Simulation summary

ordered In0.2Ga0.8Sb (space group R3m), -1.5% uniaxial deformation along [0001], cell otherwise fixed
functional: LDA
strain energy per atom: 2.204 meV per atom
uniaxial stress (tension positive): -1.586 GPa

hcp Pd (space group P63/mmc), at 6 GPa
functional: GFN1-xTB (tight binding)
atomic volume: 15.3 Å3/atom
measured: Pd (Fm-3m) at ambient pressure: volume 14.71 Å³/atom (diffraction)